We ran r2SCAN meta-GGA on Pt [Fm-3m] and found that its bulk modulus is 265 GPa. In experiments on it, the bulk modulus is 278 GPa.
When PtPb2 [I4/mcm] is calculated with DFT (PBE), the bulk modulus is 74 GPa.
When zincblende MgSe is calculated with MACE-MPA-0 (machine-learned potential), the bulk modulus is 50 GPa. Experiment gives MgSe (Fm-3m) a bulk modulus of 62.8 GPa (powder, energy-dispersive X-ray diffraction under pressure).
We ran DFT-LDA on ordered Sn0.25Ge0.125Si0.625 [Pm] and found that its bulk modulus is 73 GPa.
When In5GaNAs5 [Cm] is calculated with MACE-MPA-0 (machine-learned potential), the bulk modulus is 56 GPa.
When FeCoO2 [P3m1] is calculated with MACE-MPA-0 (machine-learned potential), the bulk modulus is 173 GPa.
We ran PET-MAD-S 1.6 (machine-learned potential) on ordered Ga0.5Al0.5P [P3m1] (in the GaAlAs2 lattice) and found that its bulk modulus is 51 GPa.
When CdGeNSb [P3m1] is calculated with PET-OMat-S (machine-learned potential), the bulk modulus is 54 GPa.
We ran DFT (PBE) on Co2Cu [P-3m1] and found that its bulk modulus is 177 GPa.
We ran r2SCAN meta-GGA on HfSnSi2O8 [I-4m2] and found that its bulk modulus is 227 GPa.
We ran PET-OMAD-S (machine-learned potential) on Li2BiNbO6 [R3] and found that its bulk modulus is 107 GPa.
We ran DFT (PBEsol) on ScIn2GaO6 [R3] and found that its bulk modulus is 185 GPa.
We ran PW91 on ordered Si0.5Ge0.5 [I-4m2] and found that its bulk modulus is 74 GPa.
When Sn3SSe2 [P-3m1] is calculated with MACE-MPA-0 (machine-learned potential), the bulk modulus is 50 GPa.
We ran SevenNet-0 (machine-learned potential) on ordered AlSb0.5As0.5 [P-4m2] and found that its bulk modulus is 56 GPa.
When B2 NiAl [Pm-3m] is calculated with r2SCAN+rVV10, the bulk modulus is 178 GPa. In experiments on it, the bulk modulus is 166 GPa.